First-principles data

- L12 Ni3Sn [Pm-3m]: BLYP DOS within ~0.2 eV of EF 0.674 states/eV per atom, ⟨vF⟩ 1.499 10⁵ m/s
- Zr2TaNbGe2 [Immm], +2.4% biaxial strain in the (001) plane: r2SCAN (remark: doubtful: the average over energy may be far from the value at the Fermi level itself, and can even change the other way) DOS within ~0.2 eV of EF 0.474 states/eV per atom
- orthorhombic CrOs₃ [Pmmn]: LDA DOS within ~0.2 eV of EF 0.799 states/eV per atom
- Ta2Au3 [I4/mmm], +2% uniaxial strain along [100]: r2SCAN DOS within ~0.2 eV of EF 0.580 states/eV per atom, uniaxial normal stress (compression negative) 4.081 GPa
- La3Si2 [P4/mbm], on the lattice of Pu3Si2: HSE06 DOS within ~0.2 eV of EF 0.842 states/eV per atom
- monoclinic SrO₄ [C2/c], +3.6% shear strain between [100] and [010]: LAK DOS within ~0.2 eV of EF 1.000 states/eV per atom
- orthorhombic Nb₂WCo₄Ag [Pmmm], +3% uniaxial strain along [100], other dimensions held: r2SCAN DOS within ~0.2 eV of EF 0.865 states/eV per atom, strain energy Es 10.67 meV/atom, uniaxial normal stress (compression negative) 8.685 GPa
- hexagonal MgGaB₄ [P6/mmm]: mBEEF DOS within ~0.2 eV of EF 0.123 states/eV per atom
- delta-VN, at 8 GPa: rSCAN DOS within ~0.2 eV of EF 0.777 states/eV per atom, ⟨vF⟩ 4.613 10⁵ m/s
- orthorhombic Co₅PtPdNi₃ [Amm2]: HSE12s DOS within ~0.2 eV of EF 0.397 states/eV per atom, spin polarization near EF -55.33 %, largest atomic spin magnetic moment 2.433 Bohr magnetons
- tetragonal WTa₅Ag₂ [P4̄m2]: MS2 DOS within ~0.2 eV of EF 1.405 states/eV per atom
- tetragonal CaSi₂ [P4₂/mnm]: r2SCAN+D3(BJ) DOS within ~0.2 eV of EF 0.256 states/eV per atom
- monoclinic Co₂NiCu₅ [C2/m]: v2-sregTM DOS within ~0.2 eV of EF 0.661 states/eV per atom, spin polarization near EF -52.20 %, largest atomic spin magnetic moment 1.774 Bohr magnetons
- TiNb3CN3 [P3m1], -2.4% uniaxial strain along [11-20]: PBEsol DOS within ~0.2 eV of EF 0.400 states/eV per atom, strain energy Es 6.174 meV/atom, uniaxial normal stress (compression negative) -8.039 GPa
- cubic Mn₃Sn [Fm3̄m]: WC (remark: not the ground state; doubtful) DOS within ~0.2 eV of EF 0.786 states/eV per atom, ⟨vF⟩ 1.659 10⁵ m/s, spin polarization near EF 95.46 %, largest atomic spin magnetic moment 3.045 Bohr magnetons; vs lab value: Mn3Sn (P63/mmc): ordered moment 2.54 μB (single crystal, for Mn, single-crystal neutron diffraction at 300 K)
- tetragonal V₅OsSi₂ [P4̄m2]: HISS+SOC DOS within ~0.2 eV of EF 0.327 states/eV per atom
- Ti2CoAl5 [P4/mmm], at 3 GPa: PBEsol DOS within ~0.2 eV of EF 0.606 states/eV per atom, spin polarization near EF -19.54 %, largest atomic spin magnetic moment 0.716 Bohr magnetons, magneto-crystalline anisotropy energy per atom (positive values indicate an easy axis) 0.003 meV/atom, uniaxial magnetocrystalline anisotropy constant Ku (positive for easy axis) 0.035 MJ/m³, orbital magnetic moment of the most magnetic element 0.041 Bohr magnetons
- orthorhombic WAs₂ [Cmc2₁], -1.5% uniaxial strain along [001], other dimensions held: HSE06 DOS within ~0.2 eV of EF 0.118 states/eV per atom
- monoclinic MnOsSi₂ [P2₁]: r2SCAN DOS within ~0.2 eV of EF 0.569 states/eV per atom, spin polarization near EF 6.41 %, largest atomic spin magnetic moment 2.404 Bohr magnetons
- trigonal Cr₂PdTe₆ [P3̄1m], +1% uniaxial strain along [11-20]: PBEsol+SOC DOS within ~0.2 eV of EF 0.460 states/eV per atom, largest atomic spin magnetic moment 2.791 Bohr magnetons, largest orbital moment magnitude on any atom 0.013 Bohr magnetons
- orthorhombic HfNb₂Ga₄ [Immm]: HSE06 DOS within ~0.2 eV of EF 0.199 states/eV per atom
- tetragonal MnSi₂ [P4/mmm]: TM DOS within ~0.2 eV of EF 0.597 states/eV per atom, ⟨vF⟩ 5.093 10⁵ m/s
- L21 TiRu₂Si: AM05+SOC DOS within ~0.2 eV of EF 0.035 states/eV per atom
- hexagonal ReFeGe [P6₃/mmc], on the lattice of MnFeGe: PBEsol DOS within ~0.2 eV of EF 1.158 states/eV per atom, largest atomic spin magnetic moment 0.000 Bohr magnetons
- Tl2LiMnH6 [P-3m1], on the lattice of Cs2LiMnH6: MS-B86bl DOS within ~0.2 eV of EF 0.165 states/eV per atom, spin polarization near EF -84.55 %, largest atomic spin magnetic moment 2.108 Bohr magnetons
- cubic CsBi₂ [Fd3̄m], on the lattice of RbBi2: PBEsol (remark: doubtful: the k-mesh, or the interpolation on it, may be too coarse) DOS within ~0.2 eV of EF 0.322 states/eV per atom
- cubic MnAu₂Sn [Fm3̄m], -1.5% uniaxial strain along [111]: MS1 DOS within ~0.2 eV of EF 0.254 states/eV per atom, ⟨vF⟩ 9.385 10⁵ m/s, spin polarization near EF -32.33 %, largest atomic spin magnetic moment 4.156 Bohr magnetons
- tetragonal TaPt₇ [I4/mmm]: mBEEF (remark: doubtful) DOS within ~0.2 eV of EF 0.806 states/eV per atom
- orthorhombic Au₂In₃Sb₂ [Fmm2], at 2 GPa: N12 DOS within ~0.2 eV of EF 0.409 states/eV per atom
- tetragonal Nb₅CuAl₄ [P4/mmm], +1.6% biaxial strain in the (110) plane: optPBE-vdW DOS within ~0.2 eV of EF 0.600 states/eV per atom, strain energy Es 1.221 meV/atom, direction-averaged in-plane stress σip (positive for tension) 0.992 GPa
- orthorhombic Ba₂TiSTe₂Se [Immm]: r2SCAN DOS within ~0.2 eV of EF 0.130 states/eV per atom
- hexagonal UPtSn [P6̄2m]: AM05+SOC DOS within ~0.2 eV of EF 2.127 states/eV per atom, largest atomic spin magnetic moment 1.859 Bohr magnetons, largest orbital moment magnitude on any atom 2.666 Bohr magnetons